1. ZrMoS3Te (P3m1): r2SCAN+D3(BJ) average volume per atom 21.3 Å3/atom
2. InLu2S3Sc6 (C2/m, No. 12): HSE06 hybrid DFT average volume per atom 22.2 Å3/atom
3. NiPd4 (I4/mmm, No. 139), +1% axial strain in the [110] direction: PBEsol+DMFT largest screened d-shell local moment in the paramagnetic phase 0.666 Bohr magnetons, maximum short-time (τ = 0) d-shell moment 1.074 Bohr magnetons, quasiparticle mass renormalization 1.615
4. HgSe (Pnma, No. 62), -1.5% (100) biaxial strain: PET-OMAD-S+D3(BJ) (machine-learned potential) (remark: doubtful: it relaxed to a cell whose proportions differ from the given one's by over 8%) average volume per atom 24.6 Å3/atom; vs expt.: unstrained HgSe (F-43m): volume 28.07 Å³/atom (diffraction)
5. Al4PtSi (R-3m, No. 166): PET-OMAD-S (machine-learned potential) K0 100 GPa
6. WNi3Mg2 (P4/mmm): PBEsol+DMFT computed band gap 0.00 eV
7. elpasolite-type AlCs2F6Na, +2% (001) biaxial strain: GGA-PBEsol average volume per atom 16.0 Å3/atom; vs expt.: unstrained AlCs2F6Na (R-3m): volume 16.42 Å³/atom (diffraction)
8. K2Se4TlV (I-42m, No. 121), +1% axial strain in the [001] direction: PET-OMat-S+D3(BJ) (machine-learned potential) strain energy 0.438 meV/atom, tension-positive uniaxial stress 0.487 GPa
9. Ag2InO4 (I4_1/a, No. 88): GGA-PBEsol density of states N(E) averaged over approximately EF ± 0.4 eV 0.468 states/eV per atom, GH 32.59 GPa, VRH Young's modulus 90.94 GPa, C11 215.5 GPa, C12 129.9 GPa, C13 102.3 GPa
10. Mg2CoSn (P63/mmc), -2% uniaxial strain along [11-20]: r2SCAN meta-GGA average volume per atom 17.9 Å3/atom
11. As5B2In3 (I-4m2, No. 119): HSE06 hybrid DFT (remark: doubtful) computed lowest direct bandgap 0.399 eV
12. Ba2N2H (C2/c), -2% biaxial strain in the (001) plane: r2SCAN meta-GGA density of states N(E) averaged over approximately EF ± 0.2 eV 0.358 states/eV per atom, strain energy 2.694 meV/atom, average in-plane normal stress (+ tensile, − compressive) -1.206 GPa